Calculated properties

Within PBEsol, Zr<sub>Nb</sub> in Nb (space group Im-3m, No. 229) (1 in 32) is found to have a lattice constant a of 3.280 Å, a mean distance from the doped site to its 8 nearest neighbours of 2.890 Å and a change in volume per atom of 0.664 %.
S<sub>4</sub>Se<sub>2</sub>W<sub>3</sub> (space group Cm, No. 8) was studied in PBE+D3(BJ), where its lattice constant a equals 12.45 Å, its lattice constant b equals 3.199 Å, its lattice constant c equals 9.625 Å, its density equals 8.503 g/cm³, its mean distance to the nearest neighbour equals 2.433 Å and its β of the conventional cell equals 121.4 °.
Within PBE, N<sub>2</sub>ScY (space group P4/mmm, No. 123) is found to have a lattice constant a of 3.348 Å, a lattice constant c of 4.720 Å, a density of 5.082 g/cm³, a mean distance to the nearest neighbour of 2.360 Å and a shortest distance between two atoms of 2.360 Å.
Within r2SCAN, Ge<sub>As</sub> (site 4 of 5) in As<sub>5</sub>In<sub>6</sub>Sb (space group Pm, No. 6) (1 in 10) is found to have a lattice constant a of 7.569 Å, a lattice constant b of 4.362 Å, a lattice constant c of 10.75 Å, a mean distance from the doped site to its 4 nearest neighbours of 2.611 Å and a change in volume per atom of -0.122 %.
In4TeSeS2 (space group Cm) was studied in r2SCAN+D3(BJ), where its lattice constant a equals 17.34 Å, its lattice constant b equals 4.023 Å, its lattice constant c equals 6.937 Å, its density equals 5.068 g/cm³, its mean distance to the nearest neighbour equals 2.583 Å and its β of the conventional cell equals 98.65 °.
Within PBE, hercynite (Al<sub>2</sub>FeO<sub>4</sub>) is found to have a lattice constant a of 8.208 Å. In the lab, it shows a = 8.119 Å (spinel).
Sc<sub>Nb</sub> (site 1 of 2) in C<sub>5</sub>Nb<sub>3</sub>W<sub>3</sub> (space group Cm, No. 8) (16.7% Sc) was studied in PBEsol, where its lattice constant a equals 5.360 Å, its lattice constant b equals 9.352 Å, its lattice constant c equals 5.336 Å, its mean distance from the doped site to its 5 nearest neighbours equals 2.206 Å and its change in volume per atom equals 0.197 %.
As<sub>Si</sub> (next to 1 Mo, 5 Si and 4 W) in MoSi<sub>6</sub>W<sub>2</sub> (space group Fmmm, No. 69) (1 in 18) was studied in PBEsol, where its lattice constant a equals 4.539 Å, its lattice constant b equals 7.843 Å, its lattice constant c equals 13.62 Å, its mean distance from the doped site to its 10 nearest neighbours equals 2.644 Å and its change in volume per atom equals 0.893 %.
Within PBE, ordered Hf<sub>0.2</sub>Zr<sub>0.8</sub>N (space group R-3m, No. 166) is found to have a lattice constant a of 3.241 Å and a lattice constant c of 39.72 Å.
Within PBEsol, As substituting for Sn (next to 3 Si and 1 Sn) in SiSn (space group P3m1) (1 in 12) is found to have a lattice constant a of 4.169 Å, a lattice constant c of 10.50 Å, a mean distance from the doped site to its 4 nearest neighbours of 2.549 Å and a change in volume per atom of -1.547 %.
Within PBEsol, kesterite-type Cu<sub>2</sub>S<sub>4</sub>SnZn is found to have a lattice constant a of 5.386 Å and a lattice constant c of 10.76 Å. In the lab, it shows a = 5.425, c = 10.867 Å (powder X-ray diffraction).
Within r2SCAN, Zr substituting for La in LaAl6 (space group P4/nbm) (1 in 4) is found to have a lattice constant a of 5.912 Å, a lattice constant c of 7.915 Å, a mean distance from the doped site to its 12 nearest neighbours of 3.152 Å and a change in volume per atom of -3.689 %.
Within r2SCAN+D3(BJ), Cl<sub>Se</sub> in BiSb<sub>3</sub>SeTe<sub>5</sub> (space group R3m, No. 160) (1 in 4) is found to have a lattice constant a of 4.305 Å, a lattice constant c of 60.64 Å, a mean distance from the doped site to its 3 nearest neighbours of 2.982 Å and a change in volume per atom of 0.717 %.
Au<sub>Pt</sub> in Al<sub>2</sub>PtRu (space group Fm-3m, No. 225) (1 in 8) was studied in r2SCAN, where its lattice constant a equals 6.022 Å, its mean distance from the doped site to its 8 nearest neighbours equals 2.643 Å and its change in volume per atom equals 0.752 %.
Within PBE, CoFe<sub>5</sub>Ni<sub>2</sub>Pd<sub>2</sub> (space group P2/m, No. 10) is found to have a lattice constant a of 6.363 Å, a lattice constant b of 2.646 Å and a lattice constant c of 7.597 Å.
CSi<sub>4</sub> (space group C2/m, No. 12) was studied in PBEsol, where its lattice constant a equals 11.56 Å, its lattice constant b equals 3.496 Å, its lattice constant c equals 8.803 Å, its density equals 2.640 g/cm³, its mean distance to the nearest neighbour equals 2.025 Å and its β of the conventional cell equals 118.5 °.
BiSb3Se3Te3 (space group Cm) was studied in PBE+D3(BJ), where its lattice constant a equals 7.232 Å, its lattice constant b equals 4.178 Å and its lattice constant c equals 19.57 Å.
Ge<sub>2</sub>SeSnTe<sub>2</sub> (space group P3m1, No. 156) was studied in r2SCAN, where its lattice constant a equals 4.194 Å and its lattice constant c equals 11.11 Å.
Within PBE+D3(BJ), I substituting for Se in Se (space group P3121) (1 in 27) is found to have a lattice constant a of 4.046 Å, a lattice constant c of 5.234 Å, a mean distance from the doped site to its 2 nearest neighbours of 2.831 Å and a change in volume per atom of 1.843 %.
Within r2SCAN, AlIn<sub>2</sub>N<sub>2</sub>P (space group Cm, No. 8) is found to have a lattice constant a of 13.16 Å, a lattice constant b of 3.671 Å and a lattice constant c of 8.699 Å.
Ag<sub>Cd</sub> in cubic CdSe (space group F-43m, No. 216) (1 in 16) was studied in r2SCAN, where its lattice constant a equals 6.129 Å, its mean distance from the doped site to its 4 nearest neighbours equals 2.621 Å and its change in volume per atom equals -0.664 %.
Within PBE, Ge3Si (space group R-3m) (under +1% of biaxial strain in the (0001) plane ({111} on the underlying cubic axes)) is found to have a lattice constant a of 4.057 Å and a lattice constant c of 39.13 Å.
HfO<sub>8</sub>Sn<sub>3</sub> (space group Pmmm, No. 47) was studied in r2SCAN, where its lattice constant a equals 3.202 Å, its lattice constant b equals 6.755 Å and its lattice constant c equals 6.782 Å.
Within PBE, AlAsInSb (space group Pm, No. 6) is found to have a lattice constant a of 7.593 Å, a lattice constant b of 4.374 Å, a lattice constant c of 7.600 Å, a density of 4.726 g/cm³, a mean distance to the nearest neighbour of 2.607 Å and a β of the conventional cell of 109.6 °.